Compound & Space group & Case & measured & Functional & Mean atomic volume [Å³/atom] \\
\hline
Hf2Ti2C3N & R-3m & +1.5% uniaxial strain along [0001] & - & GGA-PBE & 11.3 \\
Zr2Rh4AlAs & R-3m & - & - & rVV10 & 16.5 \\
InS (indium monosulfide) & C2/m & +3% (010) biaxial strain & unstrained InS (Pnnm): volume = 23.29 Å³/atom (diffraction) & PBE+D3(BJ) & 23.9 \\
BaIn4Si3 & P4/mmm & +1.6% uniaxial strain along [100] & - & PET-MAD-S 1.6 (machine-learned potential) & 25.7 \\